r²SCAN run on AgCuPd₈ [No. 83] finished: V/N = 14.8 Å3/atom
r²SCAN run on NiBaO₃ [No. 186], +2% biaxial strain in the (10-10) plane finished: V/N = 13.6 Å3/atom; vs observed: unstrained NiBaO3 (P63mc): volume 13.20 Å³/atom (diffraction)
GGA-PBEsol run on Nb₃Hf₃N₄O₆ [No. 38] (remark: doubtful: the average over energy may be far from the value at the Fermi level itself, and can even change the other way) finished: density of states within about 0.4 eV of the Fermi energy = 0.268 states/eV per atom
rigid-ion Morse (force field) run on Ba2Ca4TiO8 [I4/mmm] finished: C44 = 24.43 GPa, Poisson's ratio from the Hill-averaged bulk and shear moduli = 0.285, longitudinal sound speed in the polycrystalline material = 5.648 km/s, transverse elastic wave velocity in the polycrystal = 3.099 km/s, elastic Debye temperature θD = 404.2 K
r²SCAN run on BaSi₇P₁₀ [No. 1], -0.8% biaxial strain in the (001) plane finished: calculated band gap = 0.97 eV
r²SCAN run on TaAu₃Se₄ [No. 44] finished: ρ = 7.703 g/cm^3, ⟨dNN⟩ = 2.450 Å, lattice constant a = 8.151 Å, b lattice parameter = 8.739 Å, cell length c = 13.17 Å
HSE06 run on Pt₅Ni₃Si₄ [No. 121], I-42m order with 75% unlike pairs finished: calculated band gap = 0.00 eV
GGA-PBEsol run on InZr3C2 [P63/mmc] finished: enthalpy of formation = -0.88 eV atom⁻¹
r²SCAN run on VNbZnO₆ [No. 8], +1% uniaxial strain along [100] (remark: doubtful) finished: electron effective mass m* = 2.41 m_e
HSEsol run on Al₃Fe₅ [No. 229], -1% biaxial strain in the (001) plane finished: calculated band gap = 0.00 eV
PET-OMAD-S+D3(BJ) (machine-learned potential) run on C6N6O3 [P21] finished: V/N = 13.0 Å3/atom
GGA-PBEsol run on Nb₂SrBa₃O₉ [No. 164] (remark: doubtful) finished: direction-averaged hole mass mh (harmonic mean) = 1.796 m_e
r²SCAN run on Al₄MoNb₃ [No. 38] finished: density of states within about 0.4 eV of the Fermi energy = 0.674 states/eV per atom
r2SCAN+rVV10 run on ScO2 [I41/amd] finished: enthalpy of formation = -2.69 eV atom⁻¹
HSE06 run on Rh₈Ge [No. 139], +3% biaxial strain in the (110) plane, other dimensions held finished: calculated band gap = 0.00 eV
vdW-DF3-opt1 run on CuAgO₂ [No. 14], +5.4% shear strain between [100] and [010] finished: calculated band gap = 0.00 eV
r²SCAN run on PtIrBaO₆ [No. 149] finished: V/N = 15.4 Å3/atom
HSE06 run on Sc₂Ba₂O₅ [No. 123], at 6 GPa finished: lattice constant a = 4.089 Å, cell length c = 8.040 Å, ρ = 5.490 g/cm^3, ⟨dNN⟩ = 2.189 Å, shortest O–neighbor distance in the first coordination shell = 1.945 Å, d_max from O to its first coordination shell = 2.069 Å
GGA-PBEsol run on AlZnFe₂ [No. 139], no spin finished: V/N = 11.8 Å3/atom
MS2 run on metacinnabar (HgS), +1.5% biaxial strain in the (001) plane finished: V/N = 26.4 Å3/atom; vs observed: unstrained HgS (F-43m): volume 25.05 Å³/atom (diffraction)
HSE06 run on SnZrLi₈O₈ [No. 38] finished: calculated band gap = 5.04 eV
GGA-PBEsol run on Ag₂KPO₄ [No. 121] finished: direction-averaged hole mass mh (harmonic mean) = 1.090 m_e
GGA-PBEsol run on Lu2CrAlO6 [P4/mmm] (remark: not the ground state) finished: electron effective mass m* = 0.46 m_e
GGA-PBEsol run on CsYHgSe3 [Cmcm], +0.75% uniaxial strain along [010] finished: V/N = 30.7 Å3/atom; vs observed: unstrained CsYHgSe3 (Cmcm): volume 30.65 Å³/atom (153 K, diffraction)
HSE06 run on Pb₃STeSe [No. 12], -1.2% biaxial strain in the (100) plane finished: calculated band gap = 0.73 eV
SCAN+rVV10 run on C40 CrSi₂, -1% uniaxial strain along [11-20] finished: V/N = 11.5 Å3/atom; vs observed: unstrained CrSi2 (P6422): volume 12.02 Å³/atom (diffraction)
TM run on Ti [No. 166], +1.6% uniaxial strain along [1-100], other dimensions held finished: density of states within about 0.2 eV of the Fermi energy = 1.219 states/eV per atom, mean carrier speed at the Fermi energy = 2.739 10⁵ m/s
r²SCAN run on Ga₆Co₅ [No. 71], +1% uniaxial strain along [100] finished: V/N = 12.3 Å3/atom
PET-OMat-S (machine-learned potential) run on Ga₆NP₅ [No. 156] finished: V/N = 19.3 Å3/atom
MACE-MPA-0 (machine-learned potential) run on Mn₃Cr₂V [No. 123] finished: C44 = 82.19 GPa, Poisson's ratio from the Hill-averaged bulk and shear moduli = 0.260, longitudinal sound speed in the polycrystalline material = 5.897 km/s, transverse elastic wave velocity in the polycrystal = 3.357 km/s, elastic Debye temperature θD = 488.0 K
SevenNet-l3i5 (machine-learned potential) run on Fe₄VHf₃ [No. 123] finished: enthalpy of formation = -0.33 eV atom⁻¹
DD-RSH-CAM run on Mn₂PbCl₆ [No. 162] finished: maximum site-projected spin moment = 4.672 Bohr magnetons